{"compound": "Ba24In15BiP32", "space_group": "P1", "method": "HSEsol", "magnetic moment [μB/atom]": 0.00}
{"compound": "nickel copper phosphide NiCuP6", "space_group": "Pn-3, #201", "system": "(110)-oriented surface, no spin", "method": "r²SCAN", "E_surf [J/m2]": 0.70}
{"compound": "rhombohedral Bi2Te3", "space_group": "R-3m, #166", "method": "r2SCAN+rVV10", "modulus of rigidity (G) [GPa]": 18, "Young's modulus E [GPa]": 45, "experimental value": "shear modulus = 18 GPa (polycrystal, 300 K, resonant ultrasound), Young's modulus = 32.4 GPa (single crystal, bulk, nanoindentation)"}
{"compound": "Sc2BrF5", "space_group": "P4/mmm, #123", "method": "r²SCAN", "crystallographic density Dx [g/cm^3]": 2.91, "cohesive energy [eV atom⁻¹]": 5.57}
{"compound": "KSr3Pb3Cl13", "space_group": "R3", "method": "r²SCAN", "bulk modulus [GPa]": 30}
{"compound": "LaPSe4", "space_group": "P21/m, #11", "method": "HSE06+D3", "magnetic moment [μB/atom]": 0.00}
{"compound": "CuZnGa2Al(NH3)Se5S", "space_group": "Pmn21", "method": "HSE", "theoretical VBM–CBM gap [eV]": 1.18}
{"compound": "lanthanum protactinium oxide La3PaO7", "space_group": "Cmcm, #63", "method": "r2SCAN+rVV10", "bulk modulus [GPa]": 140}
{"compound": "GeS2", "space_group": "I212121", "system": "(114) surface", "method": "r2SCAN+rVV10", "E_surf [J/m2]": 0.53}
{"compound": "SrCuZnGaSe2S2", "space_group": "P31, #144", "method": "r²SCAN", "modulus of rigidity (G) [GPa]": 29, "Young's modulus E [GPa]": 74}
{"compound": "MgGaAlON2", "space_group": "Cmc21, #36", "method": "HSE", "smallest HSE06 direct gap between the first and second conduction bands near the band edge (up to 5 eV) [eV]": 2.48}
{"compound": "FrRaSiPN4", "space_group": "Cmc21, #36", "method": "r2SCAN+D4", "magnetic moment [μB/atom]": 0.00}
{"compound": "Be3SiPS2Cl3", "space_group": "I212121, #24", "method": "HSE", "theoretical VBM–CBM gap [eV]": 4.25}
{"compound": "Mg2HfTi2CN4", "space_group": "R3m, #160", "method": "r²SCAN", "modulus of rigidity (G) [GPa]": 162, "Young's modulus E [GPa]": 389}
{"compound": "CoNiPt4 intermetallic", "space_group": "P3m1, #156", "method": "r²SCAN", "cell volume per atom [Å³ per atom]": 14.1}
{"compound": "zinc beryllium sulfide ZnBe2S3", "space_group": "Imm2, #44", "method": "HSE06 with spin-orbit coupling where it matters, averaged at 300 K, over all directions", "⟨mh*⟩ (HSE06) [m₀]": 0.61}